DFT results

compound & symmetry & system & theory & result & experiment \\
\hline
hexagonal WSi$_{2}$ & - & -1.2% (0001) biaxial strain & DFT (PBE) & cell parameter a 4.557 Å; cell parameter along the c axis 6.703 Å; ρ$_{calc}$ 9.920 g/cc; average nearest-neighbor distance 2.587 Å; shortest W–neighbor distance in the first coordination shell 2.599 Å; longest W bond length in the first coordination shell 2.654 Å & unstrained WSi2 (CrSi2 type (C40), P6222): density 10.12 g/cm³ (X-ray density); unstrained WSi2 (CrSi2 type, hexagonal, P6222): a = 4.614, c = 6.414 Å (300 K) \\
tetragonal FePd$_{6}$Au & P4/mmm, tetragonal & +1.5% (110) biaxial strain & DFT (PBE) & cell parameter a 3.956 Å; cell parameter along the c axis 7.960 Å; ρ$_{calc}$ 11.89 g/cc; average nearest-neighbor distance 2.742 Å; shortest Pd–neighbor distance in the first coordination shell 2.737 Å; longest Pd bond length in the first coordination shell 2.876 Å & - \\
Lu2Fe2CoSi5 & Ibam & - & DFT (PBE) & cell parameter a 9.319 Å; length of lattice vector b 11.70 Å; cell parameter along the c axis 5.271 Å & - \\
Bi2Sb & C2/m & +2% uniaxial strain along [001] & DFT (PBEsol) & cell parameter a 7.927 Å; length of lattice vector b 4.439 Å; cell parameter along the c axis 11.24 Å; ρ$_{calc}$ 9.072 g/cc; average nearest-neighbor distance 3.007 Å; shortest Sb–neighbor distance in the first coordination shell 2.988 Å & unstrained Bi2Sb (R-3m): density 8.886 g/cm³ (287.15 K, specific gravity of Bi-Sb alloy) \\
orthorhombic LiC & Immm, orthorhombic & -1.5% (100) biaxial strain & DFT (PBE) & cell parameter a 3.644 Å; length of lattice vector b 4.757 Å; cell parameter along the c axis 5.286 Å; ρ$_{calc}$ 1.374 g/cc; average nearest-neighbor distance 1.709 Å; shortest Li–neighbor distance in the first coordination shell 2.161 Å & LiC (Immm): a = 3.652, b = 4.831, c = 5.434 Å (diffraction, on the paper's own axes); unstrained LiC (orthorhombic, Immm): density 1.3 g/cm³ \\
cubic Sr$_{2}$NiWO$_{6}$ & Fm$\bar{3}$m, cubic & -2.4% (111) biaxial strain & DFT (PBEsol) & cell parameter a 7.771 Å; ρ$_{calc}$ 7.283 g/cc; average nearest-neighbor distance 2.073 Å; shortest Sr–neighbor distance in the first coordination shell 2.706 Å; longest Sr bond length in the first coordination shell 2.791 Å; ε$_{zz}$ (z normal to the (111) plane) 2.089 % & Sr2NiWO6 (tetragonal double perovskite, I4/m): density 6.97 g/cm³ (powder, nanostructure, 292 K, X-ray density, nanocrystalline, 49 nm crystallites, XRD Rietveld refinement) \\
NaMnSb & P4/nmm & -1% uniaxial strain along [110] & DFT (PBEsol) & cell parameter a 4.297 Å; cell parameter along the c axis 7.432 Å; ρ$_{calc}$ 4.833 g/cc; average nearest-neighbor distance 2.847 Å; shortest Sb–neighbor distance in the first coordination shell 2.683 Å; longest Sb bond length in the first coordination shell 2.683 Å & unstrained NaMnSb (Cu2Sb type, P4/nmm): density 4.39 g/cm³ (measured density); unstrained NaMnSb (P4/nmm): a = 4.447 Å (powder, 24 K, neutron diffraction) \\
rhombohedral InGa$_{5}$N$_{6}$ & R3, rhombohedral & -0.8% (11$\bar{2}$0) biaxial strain & DFT (PBE) & cell parameter a 5.655 Å; cell parameter along the c axis 15.87 Å; ρ$_{calc}$ 6.166 g/cc; average nearest-neighbor distance 1.976 Å; shortest In–neighbor distance in the first coordination shell 2.138 Å; longest In bond length in the first coordination shell 2.139 Å & - \\